Cu2CrF9 in P-3c1 | r²SCAN+U | ρ_calc 4.39 g/cm³ | energy relative to the most stable decomposition products 1 meV/atom
ThTe2 in P-3m1, compare: structure | GGA-PBEsol | E_g (PBEsol) 1.33 eV
tetragonal BaTcPF in #129 | r²SCAN | ρ_calc 5.88 g/cm³ | energy relative to the most stable decomposition products 52 meV/atom | atomisation energy per atom 5.24 eV/atom | total DOS at the Fermi energy 0.55 per eV per atom
hexagonal Hf3Ta3NiGa2 in #189 | r²SCAN | formation energy from the elements -0.34 eV/atom
hexagonal CsVCl3 in #194, element: V | PBEsol+U+V (U and V by linear response) | maximum local magnetic moment (PBEsol+U+V) 2.47 μ_B
trigonal Ti6Hg2B in #164 | r²SCAN | net magnetization 0.60 μ_B/atom
monoclinic Ba2CuPdO4 in #11, species: H2O | r²SCAN+rVV10 | −ΔE_rxn for H2O uptake 1.37 eV per molecule | gravimetric H2O uptake in the first step 3.5 %
monoclinic RbSbS2 in #15 | GGA-PBE | net magnetization 0.00 μ_B/atom
Pt2ZrS4 in I41/a | r²SCAN | ρ_calc 7.97 g/cm³ | atomisation energy per atom 5.13 eV/atom
rhombohedral RbZn2(BO3)Br2 in #155 | HSE06 | computed band gap E_g 5.32 eV [measured: optical gap = 5.79 eV (UV absorption edge)]
orthorhombic Na3AuO2 in #69 | r²SCAN | r2SCAN electronic dielectric constant 3.35
monoclinic Sc3Zr15In2 in #6 | r²SCAN | shear modulus μ 42 GPa | modulus of elasticity in tension 109 GPa
tetragonal Na2V2OSe2 in #139 | r²SCAN+rVV10 | formation energy from the elements -1.50 eV/atom
Bi3O3SCl in P4/nmm | r²SCAN+rVV10 | cell volume per atom 17.9 Å3/atom
tetragonal MoB | r²SCAN, Reuss's bound at 300 K | Reuss bulk modulus K_R at 300 K (r2SCAN) 314 GPa [measured: bulk modulus = 311 GPa (powder, angle-dispersive X-ray diffraction in a diamond anvil cell)]
triclinic NiCoV2O6 in #1 | r²SCAN+rVV10 | formation energy from the elements -2.10 eV/atom